DFT results

Formula  Space group  Functional  Remark  Highest zone-center phonon [cm⁻¹]  lab value
B1 P1  P-6m2  rVV10  without LO-TO splitting  957  B1 P1 (zinc blende, F-43m): highest zone-centre phonon = 794 cm⁻¹ (300 K, Raman scattering)
Co2 Ge1 Ni2 Pb1  P4mm  DFT-PBEsol  without LO-TO splitting  308  -